First-principles data

Crystal	Space group	Case	Theory	V/N [Å^3/atom]	observed
Ru5Ir	P-6m2, No. 187	-	DFT (PBEsol)	13	-
Ga3PAs2	P3m1	P3m1 order with 33% unlike pairs	DFT (PBEsol)	22	-
InGaAlSb3	Imm2, No. 44	(100) biaxial strain, ε = -1%	DFT (PBE)	32	-
TaMoN2	P-3m1, No. 164	(10-10) biaxial strain, ε = +0.8%	DFT (PBE)	11	-
CsInCl2	Cmcm	-	PET-OMAD-S (machine-learned potential)	34	-
HfTiNb2C2N2	P3m1	-	CHGNet 0.3.0 (machine-learned potential)	11	-
nickel monogermanide	Pm-3m, No. 221	-	SCAN	12	NiGe (Pnma): volume = 13.40 Å³/atom (diffraction)
Ag5F3Cl2	R-3m	at 3 GPa	DFT (PBEsol)	15	-
IrCo3Si4	R3	-	GFN1-xTB (tight binding)	12	-
GaAlAsP	Pmm2, No. 25	under 3 GPa pressure	GFN1-xTB (tight binding)	21	-
W2SiGe3	Cm, No. 8	-	DFT (PBEsol)	18	-
lithium vanadium disulfide	C2/m, No. 12	-	DFT (PBEsol)	14	LiVS2 (P-3m1): volume = 15.19 Å³/atom (diffraction)